Simulation summary

| Crystal | Symmetry | System | Functional | Remark | Result | measured |
|---|---|---|---|---|---|---|
| Pb2CdSnSe4 | R3m | - | PBE0+SOC | - | calculated smallest direct gap 0.826 eV | - |
| Th3P4-type Zr<sub>3</sub>N<sub>4</sub> | - | biaxially strained by +1% in the (001) plane | HSE06 | - | calculated smallest direct gap 1.478 eV; energy relative to the unstrained cell 2.926 meV/atom; mean in-plane stress, positive in tension 4.023 GPa | unstrained Zr3N4 (cubic (c-Zr3N4), I-43d): band gap = 1.6 eV |
| zinc-blende SiGe | F-43m | +1.2% uniaxial strain along [001] | TASK | - | calculated smallest direct gap 2.685 eV | - |
| BeZnGe<sub>2</sub>As<sub>4</sub> | I-42m | using the BeZnSn<sub>2</sub>As<sub>4</sub> cell parameters | HSE06 | - | calculated smallest direct gap 0.242 eV | - |
| Ca2MgO3 | P-3m1 | - | SG4 | - | calculated smallest direct gap 4.253 eV | - |
| beta-cristobalite SiO<sub>2</sub> | I-42d | biaxially strained by +4.5% in the (110) plane | evGW@r2SCAN | - | calculated smallest direct gap 9.686 eV | unstrained SiO2 (P42/mnm): optical gap = 8.75 eV (single crystal, 290 K, optical absorption threshold) |
| H3BOF4 | P-1 | at 3 GPa | r2SCAN+D4 | - | calculated smallest direct gap 9.236 eV | - |
| Cu2InAlTeSe3 | P1 | - | r2SCAN+D3(BJ) | - | calculated smallest direct gap 0.706 eV | - |
| C3BrN | P21/m | - | RS-DDH | - | calculated smallest direct gap 6.257 eV | - |
| KAg<sub>3</sub>ZrSe<sub>4</sub> | P-43m | under uniaxial strain of +0.8% in the [110] direction | LAK | - | calculated smallest direct gap 2.256 eV | - |
| Sc<sub>2</sub>AlN<sub>3</sub> | Pmmm | - | HSE06 | - | calculated smallest direct gap 1.470 eV | - |
| Sr<sub>2</sub>OTe | P4/nmm | using the Ba<sub>2</sub>OTe cell parameters | PBEsol | - | calculated smallest direct gap 2.031 eV | - |
| CsYZnSe<sub>3</sub> | Cmcm | - | vdW-DF-cx | - | calculated smallest direct gap 2.113 eV | optical gap = 2.41 eV (orthorhombic, (010) face) |
| CaIrO3-type MgSiO<sub>3</sub> | - | - | DD-r2SCANH | - | calculated smallest direct gap 9.001 eV | MgSiO3 (enstatite, Pbca): band gap = 8.8 eV (300 K, normal-incidence specular reflectance) |
| InAl<sub>2</sub>As<sub>3</sub> | Imm2 | pressurized to 1 GPa | rMGGAC | doubtful: the run may have ended in a false, metastable or unconverged electronic or spin state | calculated smallest direct gap 2.144 eV | - |
| V<sub>2</sub>MoO<sub>8</sub> | Cmm2 | ε = +2% along [001], all other strain components zero | PBEsol | - | calculated smallest direct gap 1.357 eV | - |
| ZnHgSe<sub>2</sub> | P3m1 | - | PBE0 | - | calculated smallest direct gap 1.216 eV | - |
| Ag<sub>3</sub>SbO<sub>4</sub> | P-43n | under uniaxial strain of +2% in the [110] direction | HSE12 | doubtful | calculated smallest direct gap 1.319 eV | - |
| GaAl<sub>2</sub>N<sub>3</sub> | Immm | biaxially strained by +1.5% in the (010) plane | LDA | - | calculated smallest direct gap 2.470 eV | GaAl2N3 (alloy, P63mc): band gap = 4.87 eV (film, optical transmittance and reflectance) |
| BeZn<sub>2</sub>S<sub>3</sub> | R3m | - | DD-PBE0 | - | calculated smallest direct gap 4.183 eV | - |
| ZrS<sub>3</sub> | P2<sub>1</sub>/m | ε = +2% along [100], all other strain components zero | HSE06+D3 | - | calculated smallest direct gap 2.012 eV; energy relative to the unstrained cell 2.378 meV/atom; uniaxial stress, positive in tension 1.889 GPa | unstrained ZrS3 (ZrSe3 type, P21/m): smallest direct gap = 2.57 eV (single crystal, E perpendicular to b, optical absorption) |
| wurtzite BeO | P6<sub>3</sub>mc | [0001]–[1-100] shear strain: +5.4% | r2SCANh | - | calculated smallest direct gap 9.280 eV | unstrained BeO (P63mc): band gap = 10.6 eV |
| Heusler TiFe<sub>2</sub>Sn | - | - | HSEsol | - | calculated smallest direct gap 1.528 eV | - |
| CsNaMg<sub>2</sub>Sb<sub>2</sub> | P4mm | - | r2SCAN | - | calculated smallest direct gap 1.347 eV | - |